Cs3NaAu2Sb2 [Pm] by PBEsol -> ΔE<sub>f</sub> -0.44 eV atom⁻¹
Ba4 O10 Si3 [I4/mmm] by SevenNet-0 (machine-learned potential) -> ΔE<sub>f</sub> -2.54 eV atom⁻¹
C<sub>13</sub>H<sub>10</sub>N<sub>4</sub>O<sub>5</sub> [C2] by rVV10 -> ΔE<sub>f</sub> -0.21 eV atom⁻¹
La8Au2Ag [C2/m] by PBEsol -> ΔE<sub>f</sub> -0.33 eV atom⁻¹
Cd1 Hg1 S4 Zn2 [Pm] by SevenNet-l3i5+D3(BJ) (machine-learned potential) -> ΔE<sub>f</sub> -0.65 eV atom⁻¹
Pt1 Ta1 [Pm-3m] by PBEsol -> ΔE<sub>f</sub> -0.30 eV atom⁻¹
Y2Cr2Si3 [C2/m] by AM05 (remark: doubtful: it includes the strain energy of another functional's geometry) -> ΔE<sub>f</sub> -0.28 eV atom⁻¹
Cs1 F6 Li1 Zr1 [P312] by PBEsol -> ΔE<sub>f</sub> -3.43 eV atom⁻¹
YZnAl4 [F-43m] by r2SCAN -> ΔE<sub>f</sub> -0.13 eV atom⁻¹
Na3 O4 Re1 [Imm2] by HSE06 (remark: doubtful: it includes the strain energy of another functional's geometry) -> ΔE<sub>f</sub> -1.52 eV atom⁻¹
Co3 Hf2 Re1 [P6<sub>3</sub>/mmc] by PBEsol -> ΔE<sub>f</sub> -0.43 eV atom⁻¹
B1 Pt6 Sc2 [Fm-3m] by SevenNet-0 (machine-learned potential) -> ΔE<sub>f</sub> -0.99 eV atom⁻¹
Ca1 Mg4 O8 Sr3 [Pm] by PBEsol -> ΔE<sub>f</sub> -2.77 eV atom⁻¹
Al1 Pd3 [Pm-3m] by RPA@r²SCAN -> ΔE<sub>f</sub> -0.63 eV atom⁻¹
Ag1 Ba4 Cu1 O8 Sc2 [I4/mmm] by r2SCAN -> ΔE<sub>f</sub> -2.14 eV atom⁻¹
C<sub>3</sub>H<sub>6</sub>S [P2<sub>1</sub>/c] by LDA (remark: doubtful: it includes the strain energy of another functional's geometry) -> ΔE<sub>f</sub> -0.10 eV atom⁻¹
YGa [Cmcm] by optB88-vdW -> ΔE<sub>f</sub> -0.70 eV atom⁻¹; vs expt.: formation enthalpy = -140 kJ/mol (powder, high-temperature direct synthesis calorimetry)
Ag1 La2 Rh3 [R-3m] by r2SCAN -> ΔE<sub>f</sub> -0.56 eV atom⁻¹
Li4Eu4GaSn3 [P63mc] by PBE+U -> ΔE<sub>f</sub> -0.45 eV atom⁻¹
Au1 Ni3 O1 [Pm-3m] by PBEsol -> ΔE<sub>f</sub> -0.23 eV atom⁻¹
Au1 Cr2 N1 [Pmmn] by HSE06 (remark: not the ground state; doubtful: it includes the strain energy of another functional's geometry) -> ΔE<sub>f</sub> 0.50 eV atom⁻¹
Lu1 N2 Ta1 [P6<sub>3</sub>/mmc] by PET-OMAD-S (machine-learned potential) -> ΔE<sub>f</sub> -1.63 eV atom⁻¹
Sc5SeS4 [R-3m] by r²SCAN+D3(BJ)-ATM -> ΔE<sub>f</sub> -2.16 eV atom⁻¹
C4 Hf5 O1 [Immm] by HSE06 -> ΔE<sub>f</sub> -1.42 eV atom⁻¹